DFT results

compound, symmetry, system, method, remark, result, measured
orthorhombic InGa3AsSb3, Pmm2, "neutral point defect V_Ga (site 2 of 3), supercell size: 32 atoms, reference: pure elements", PET-OMat-S (machine-learned potential), -, E_form 1.84 eV, -
Cu5Al2, R-3m, -, MACE-MPA-0 (machine-learned potential), -, softest optical mode frequency at q = 0 (negative if unstable) 54.41 cm⁻¹, -
WPt2, Immm, "(010) surface, 5.9 Å film", GGA-PBEsol, -, electron work function 5.13 eV, -
trigonal Ba3Hf2MnO9, P-3m1, -, PET-OMat-S (machine-learned potential), -, elastic tensor component C44 102.9 GPa; Poisson's ratio (Voigt–Reuss–Hill average) 0.227; longitudinal wave speed cL in a polycrystal 6.132 km/s; transverse wave speed cT in a polycrystalline solid 3.644 km/s; ΘD (elastic) 499.4 K, -
Ti2VCN2, I4mm, "B substituting for C, 1 in 5", r²SCAN, -, lattice parameter along the a axis 2.986 angstrom; c lattice constant 12.71 angstrom; average distance from the dopant site to its 6 nearest neighbors 2.130 angstrom; ΔV_atom/V_atom 0.674 %, -
orthorhombic Ag2SiTe3 (010) surface, Imm2, 19.4 Å thin film, HSEsol+SOC, -, CBM depth below vacuum 4.81 eV, -
Mg4YCu2, R-3m, "(10-11) surface, 4.1 Å film", HSE06, doubtful: it includes the strain energy of another functional's geometry, E_surf 1.02 J m⁻², -
orthorhombic GdRu2B2, Fddd, -, HSE06, -, net spin moment 1.40 μB/atom, -
orthorhombic SrV3O7, Pmmn, -, PBEsol+U+SOC, -, maximum spin magnetic moment on a single atom 1.046 μ_B; largest single-atom μ_orb (magnitude) 0.013 μ_B, -
cubic CaYAuAg, F-43m, "neutral point defect Ag_Au, simulation box of 32 atoms", r²SCAN, -, "near-Fermi-level density of states (DOS, window half-width ≈ 0.4 eV) 0.639 states/eV per atom", -
rhombohedral SnGe6Si, R3, "neutral point defect Ge_Sn, supercell size: 32 atoms, reference: pure elements", LAK, doubtful: it includes the strain energy of another functional's geometry, E_form -0.35 eV, -
rhombohedral Sc3IrO6, R-3, "neutral point defect V_Sc, simulation box of 40 atoms", mBJ, -, total magnetic moment per cell 3 μ_B; maximum spin magnetic moment on a single atom 0.757 μ_B, -
monoclinic InAl5As6 (100) surface, C2, 6.1 Å thin film, PET-OMAD-S (machine-learned potential), -, E_surf 0.79 J m⁻², -
rhombohedral InGa3P2Sb2, R3m, "neutral point defect V_Sb (next to 1 Ga and 3 In), simulation box of 32 atoms", M06-2X, -, calculated electronic gap between occupied and empty levels 0.000 eV, -
orthorhombic Cs2PtCl2Br2, Pmm2, "point defect O_Br, 1/8 substitution", GGA-PBEsol, -, total magnetic moment per cell 1 μ_B; maximum spin magnetic moment on a single atom 0.478 μ_B, -
tetragonal CaNb2Ir2, I4/mmm, "point defect Sc_Nb, 1/10 substitution", HSE06, -, substitution energy -0.88 eV, -
orthorhombic ScGe3, Cmcm, "neutral point defect V_Sc, 32-atom cell, Ge-rich growth conditions", HSE06, doubtful: it includes the strain energy of another functional's geometry, E_form 2.15 eV, -
monoclinic CdZn3S4 (010) surface, Cm, 5.8 Å thin film, LDA, -, calculated VBM–CBM gap 2.31 eV, "Cd0.25Zn0.75S (alloy, P63mc): band gap = 3.2 eV (film, optical absorption)"
tetragonal Sr2Au4ZnSi3, P-4m2, "neutral point defect Si_Au (site 1 of 3), supercell size: 30 atoms, reference: pure elements", r²SCAN, -, E_form 0.82 eV, -
monoclinic Zr6C3O2, C2/m, -, LDA, -, "near-Fermi-level density of states (DOS, window half-width ≈ 0.4 eV) 0.309 states/eV per atom", -
hexagonal HfTa3C2, P6_3/mmc, "neutral point defect V_Ta (6-fold site), supercell size: 48 atoms, reference: pure elements", r²SCAN+SOC, doubtful: it includes the strain energy of another functional's geometry, E_form 4.80 eV, -
LaVO4, P21/c, "P substituting for O (site 2 of 4), 1 in 16", r²SCAN, -, substitution energy 6.39 eV, -
tetragonal Ir5CoAl4, P4/mmm, -, r²SCAN, -, net spin moment 0.28 μB/atom, -
Sc6HfZrO12, Pm, -, r²SCAN, -, average volume per atom 11.0 Å3/atom, -